Computed values

RuNiSi<sub>2</sub> (ruthenium nickel silicide) (Pmn2<sub>1</sub>, no. 31) by r2SCAN → lattice constant a 3.034 Å, lattice constant b 5.422 Å, lattice constant c 6.201 Å, density 7.029 g/cm³, mean distance to the nearest neighbour 2.334 Å, shortest distance between two atoms 2.334 Å
YRu<sub>2</sub>Si<sub>2</sub> (yttrium ruthenium silicide) (I4/mmm, no. 139) by r2SCAN → lattice constant a 4.166 Å, lattice constant c 9.537 Å; vs measured: a = 4.158, c = 9.546 Å (ThCr2Si2-type body-centered tetragonal, quoted experimental structure)